* coesite (O2Si) in C2/c, no. 15, under biaxial strain of -1.2% in the (100) plane: GGA-PBEsol (remark: without LO-TO splitting) highest-frequency Γ mode without LO–TO splitting 1219 cm-1; vs experiment: unstrained O2Si (P42/mnm): highest zone-centre phonon = 966.2 cm⁻¹ (Raman)
* CoPt in Pmma, no. 51: MACE-MPA-0 (machine-learned potential) (remark: without LO-TO splitting) highest-frequency Γ mode without LO–TO splitting 211 cm-1
* BaO3Pd in C2/m, no. 12: MACE-MPA-0 (machine-learned potential) (remark: without LO-TO splitting) highest-frequency Γ mode without LO–TO splitting 536 cm-1
* HfO4Si in I41/amd, no. 141: GGA-PBEsol (remark: without LO-TO splitting) highest-frequency Γ mode without LO–TO splitting 1017 cm-1; vs experiment: highest zone-centre phonon = 1018 cm⁻¹ (Raman spectroscopy)
* Ba2H6Os in Fm-3m, no. 225: HSE (remark: without LO-TO splitting) highest-frequency Γ mode without LO–TO splitting 1867 cm-1
* C2GaGeHf4 in P-6m2, no. 187: PET-OMat-S (machine-learned potential) (remark: without LO-TO splitting) highest-frequency Γ mode without LO–TO splitting 580 cm-1
* InAl3P2Sb2 in P3m1: r²SCAN (remark: without LO-TO splitting) highest-frequency Γ mode without LO–TO splitting 429 cm-1
* FrLuSe2 in R-3m, no. 166, under biaxial strain of +1.6% in the (10-10) plane: GGA-PBEsol (remark: without LO-TO splitting) highest-frequency Γ mode without LO–TO splitting 165 cm-1
* AuInMg2Se4 in Cm, no. 8: PET-MAD-S 1.6 (machine-learned potential) (remark: without LO-TO splitting) highest-frequency Γ mode without LO–TO splitting 309 cm-1
* C2CdN2S2 in P21/c: rVV10 (remark: without LO-TO splitting) highest-frequency Γ mode without LO–TO splitting 2097 cm-1
* BaZnGe in P63/mmc: DFT-LDA (remark: without LO-TO splitting) highest-frequency Γ mode without LO–TO splitting 211 cm-1
* S3Se2TeZr3 in P3m1, no. 156, under biaxial strain of -1.6% in the (0001) plane: rVV10 (remark: without LO-TO splitting) highest-frequency Γ mode without LO–TO splitting 325 cm-1
* BiRb2S4Y in P2/m, no. 10, external pressure of 4 GPa: r²SCAN (remark: without LO-TO splitting) highest-frequency Γ mode without LO–TO splitting 285 cm-1
* Mg4Nb2O9 in P63/m, no. 176: r2SCAN+D3(BJ) (remark: without LO-TO splitting) highest-frequency Γ mode without LO–TO splitting 835 cm-1
* Au4BP in P4/mmm, no. 123: SevenNet-l3i5 (machine-learned potential) (remark: without LO-TO splitting) highest-frequency Γ mode without LO–TO splitting 379 cm-1
* AsGaNa in C2/m, no. 12, external pressure of 3 GPa: r²SCAN (remark: without LO-TO splitting) highest-frequency Γ mode without LO–TO splitting 277 cm-1